DFT results

- FeMn4Ge3 (P4/mmm): rev-vdW-DF2 density of states within about 0.2 eV of the Fermi energy 0.939 states/eV per atom, DOS spin polarization near E_F -21.65 %, largest on-site spin moment 1.828 μB
- Sn2Cd2SSe3 (R3m), keeping the Sn2Ge2SSe3 lattice: DFT-PBEsol (remark: doubtful: it relaxed to a cell whose proportions differ from the given one's by over 8%) density of states within about 0.2 eV of the Fermi energy 0.046 states/eV per atom
- V5Mg (Cmmm): DFT (r2SCAN) density of states within about 0.2 eV of the Fermi energy 0.927 states/eV per atom
- Ta7Ir (I4/mmm): mBEEF density of states within about 0.2 eV of the Fermi energy 0.625 states/eV per atom
- Pt3SSe2Te3 (P3m1): hybrid DFT (HSE06) (remark: doubtful) density of states within about 0.2 eV of the Fermi energy 0.230 states/eV per atom
- WAs2 (P6422): v2-sregTM density of states within about 0.2 eV of the Fermi energy 0.470 states/eV per atom
- ScIrAg6 (Fm-3m), keeping the ScIrRh6 lattice: DFT (r2SCAN) (remark: doubtful) density of states within about 0.2 eV of the Fermi energy 0.457 states/eV per atom
- MgScZr (P4/nmm): HISS density of states within about 0.2 eV of the Fermi energy 0.550 states/eV per atom
- MgYIr2Ga2 (P-3m1): BLYP density of states within about 0.2 eV of the Fermi energy 0.298 states/eV per atom
- La3RuZn2 (P4/mmm), (001) biaxial strain, ε_∥ = -2.4%, ε_⊥ = 0: DFT (r2SCAN) density of states within about 0.2 eV of the Fermi energy 0.947 states/eV per atom, energy relative to the unstrained structure 12.39 meV/atom, mean biaxial stress (tension positive) -3.403 GPa
- EuNiZnAl2 (I4mm): rVV10+U density of states within about 0.2 eV of the Fermi energy 0.678 states/eV per atom, DOS spin polarization near E_F 4.93 %, largest on-site spin moment 6.689 μB
- V4Mo (R-3m): GW (G0W0 from PBEsol) density of states within about 0.2 eV of the Fermi energy 1.385 states/eV per atom
- TaV3C2N2 (P3m1): DFT-PBEsol density of states within about 0.2 eV of the Fermi energy 0.732 states/eV per atom, Hill shear modulus 200.3 GPa, Hill-averaged Young's modulus 497.4 GPa, elastic modulus C11 525.6 GPa, elastic modulus C12 136.6 GPa, elastic modulus C13 243.3 GPa
- InGaAsSb (P4mm): DFT (LDA) density of states within about 0.2 eV of the Fermi energy 0.373 states/eV per atom, avg. Fermi velocity v_F 8.020 10⁵ m/s
- Hf2ZrVN4 (Pmmm): DFT-PBEsol density of states within about 0.2 eV of the Fermi energy 0.441 states/eV per atom, DOS spin polarization near E_F 18.77 %, Hill shear modulus 160.6 GPa, Hill-averaged Young's modulus 401.8 GPa, largest on-site spin moment 1.029 μB, VRH Poisson's ratio 0.251
- FeRhSi2 (P4/mmm), keeping the FeCoSi2 lattice: BLYP density of states within about 0.2 eV of the Fermi energy 0.518 states/eV per atom, avg. Fermi velocity v_F 3.652 10⁵ m/s, DOS spin polarization near E_F 62.72 %, largest on-site spin moment 0.752 μB
- Pb4GeSn3 (Amm2), -1.6% biaxial strain in the (010) plane: DFT (LDA) density of states within about 0.2 eV of the Fermi energy 0.161 states/eV per atom, energy relative to the unstrained structure 4.116 meV/atom, mean biaxial stress (tension positive) -1.105 GPa
- SrNiLiGa (R3m): r2SCAN+rVV10 density of states within about 0.2 eV of the Fermi energy 0.634 states/eV per atom, avg. Fermi velocity v_F 4.299 10⁵ m/s
- Ra2ZnSeO6 (Fm-3m), keeping the Ra2ZnTeO6 lattice: DFT-PBEsol density of states within about 0.2 eV of the Fermi energy 0.476 states/eV per atom
- AlB2-type CrB2, shear strain of +0.75% between the [1-100] and [11-20] directions: LAK density of states within about 0.2 eV of the Fermi energy 0.300 states/eV per atom, avg. Fermi velocity v_F 4.382 10⁵ m/s, DOS spin polarization near E_F 54.85 %, largest on-site spin moment 2.318 μB, energy relative to the unstrained structure 0.383 meV/atom, tangential stress 2.019 GPa; vs measured: unstrained CrB2 (hexagonal C32 (AlB2-type), P6/mmm): ordered moment 0.5 μB (single crystal, for Cr, neutron scattering)
- W5Ru3 (Cmmm): DFT (r2SCAN) density of states within about 0.2 eV of the Fermi energy 0.543 states/eV per atom
- AgAl5 (Pmmm): DFT (LDA) density of states within about 0.2 eV of the Fermi energy 0.374 states/eV per atom
- MnNi5 (P-6m2): revTPSS density of states within about 0.2 eV of the Fermi energy 1.731 states/eV per atom, DOS spin polarization near E_F -50.00 %, largest on-site spin moment 2.253 μB
- Ta2W2Cu (I4/mmm): DFT (r2SCAN) density of states within about 0.2 eV of the Fermi energy 0.604 states/eV per atom
- SnGe3 (P-4m2): DFT (r2SCAN) density of states within about 0.2 eV of the Fermi energy 0.032 states/eV per atom
- BeCdSi2Bi4 (I-4): DFT (LDA) density of states within about 0.2 eV of the Fermi energy 0.059 states/eV per atom
- Lu2AgC (R-3m): r2SCAN+SOC density of states within about 0.2 eV of the Fermi energy 0.775 states/eV per atom, avg. Fermi velocity v_F 3.549 10⁵ m/s
- HfZrMo2N4 (P2/m): rMS-RPBEl density of states within about 0.2 eV of the Fermi energy 0.287 states/eV per atom
- LaNiAl3 (I-4m2): LAK density of states within about 0.2 eV of the Fermi energy 0.532 states/eV per atom
- BaNiZnAs2 (I-4m2): hybrid DFT (HSE06) density of states within about 0.2 eV of the Fermi energy 0.494 states/eV per atom
- WZrTi2N4 (Pmm2): DFT-PBEsol density of states within about 0.2 eV of the Fermi energy 0.463 states/eV per atom, Hill shear modulus 164.1 GPa, Hill-averaged Young's modulus 417.8 GPa, VRH Poisson's ratio 0.273, polycrystalline longitudinal sound velocity 7.719 km s⁻¹, v_t (polycrystal) 4.311 km s⁻¹
- Sn2S2SeTe (P3m1): r2SCAN+rVV10 density of states within about 0.2 eV of the Fermi energy 0.210 states/eV per atom